beta′-ZnAg by LDA+SOC => density of states within about 0.2 eV of the Fermi level 0.242 states/eV per atom, mean Fermi velocity 14.63 10⁵ m/s
AuNa3S2 [R32] by SG4 => volume 29.7 Å³/atom [measured: AuNa3S2 (R-3c): volume 23.31 Å³/atom (diffraction)]
Ag6Au2Mn [P-1] by PBEsol => volume 16.5 Å³/atom
Sn2AgAuCo [P3m1], spins alternating (10-10) planes by PBEsol => volume 18.6 Å³/atom
C6F4I2 [P2_1/c], at 1 GPa by HSE12 => computed band gap 4.40 eV
ordered In0.6Ga0.4As0.6Sb0.4 [I-4m2], -2.4% uniaxial strain along [100] by r2SCAN => lattice constant c 31.01 Å, density 5.582 g/cm³, mean distance to the nearest neighbour 2.600 Å, shortest distance from Ga to its first shell of neighbours 2.516 Å, longest distance from Ga to its first shell of neighbours 2.640 Å
Mn3Si [Fm-3m], +1% uniaxial strain along [111], other dimensions held by PBEsol (remark: doubtful) => density of states within about 0.2 eV of the Fermi level 0.958 states/eV per atom, mean Fermi velocity 1.798 10⁵ m/s, spin polarisation near the Fermi level 76.25 %, largest spin moment on one atom 2.296 μB, magnetocrystalline anisotropy (positive for an easy axis) -0.003 meV/atom, magnetocrystalline anisotropy per volume (positive for an easy axis) -0.040 MJ/m³ [measured: unstrained Mn3Si (Heusler type, Fm-3m): ordered moment 0.2 μB (for Mn, Mn II site, approximate)]
CdZn4SeTe4 [Imm2] by HSE06 => computed band gap 1.91 eV
AlGeSb [P-3m1] by r2SCAN => volume 27.8 Å³/atom
CdHg2ZnS4 [P3m1] by PBEsol => lowest optical phonon at the zone centre (negative if imaginary) 20.94 cm⁻¹
Ga3Co2Hf3 [P-62m] by PBEsol => volume 15.9 Å³/atom
Ni2Co2Hf3Si5 [Pmm2], at 4 GPa by r2SCAN => density of states within about 0.4 eV of the Fermi level 0.537 states/eV per atom